Calculated properties

We ran GGA-PBEsol on Ru2Co (P-3m1, trigonal) and found that its volume per atom is 12.5 Å^3/atom.
When CrPoI (C2/m, monoclinic) is calculated with r2SCAN+rVV10, the volume per atom is 30.9 Å^3/atom.
We ran r2SCAN+rVV10 on ordered B2SeS2 (R-3, rhombohedral) and found that its volume per atom is 18.8 Å^3/atom.
We ran GGA-PBEsol on Cr2LiN3 (Imm2, orthorhombic) and found that its volume per atom is 10.4 Å^3/atom.
We ran r²SCAN on ZnNi5 (P6_3/mcm, hexagonal) and found that its volume per atom is 10.9 Å^3/atom.
We ran r²SCAN on Cs3HSe2O8 phase III and found that its volume per atom is 19.5 Å^3/atom. When Cs3HSe2O8 (P21/m) is measured, the volume is 18.91 Å³/atom (diffraction).
We ran r²SCAN on In2YN3 (P6_3mc, hexagonal) and found that its volume per atom is 15.4 Å^3/atom.
We ran r²SCAN on RuGaO4 (P2/c, monoclinic) and found that its volume per atom is 10.2 Å^3/atom.
We ran r²SCAN on TaSiO4 (P1, triclinic) and found that its volume per atom is 14.3 Å^3/atom.
We ran r²SCAN on SrCu3 (Cmcm) and found that its volume per atom is 19.1 Å^3/atom.
When SiO2 (I-42d, tetragonal) is calculated with r2SCAN+rVV10, the volume per atom is 14.4 Å^3/atom. Experimentally, SiO2 (P3221) has a volume of 12.56 Å³/atom (diffraction).
We ran r²SCAN on Ca2CrH6 (Fm-3m) and found that its volume per atom is 10.3 Å^3/atom.